Ca2BN2Br (R-3m): theory against experiment

Lattice constant c
- expt.: 25.814 Å
- calculated, r²SCAN: 25.88 Å

Lattice constant a
- expt.: 3.869 Å
- calculated, r²SCAN: 3.866 Å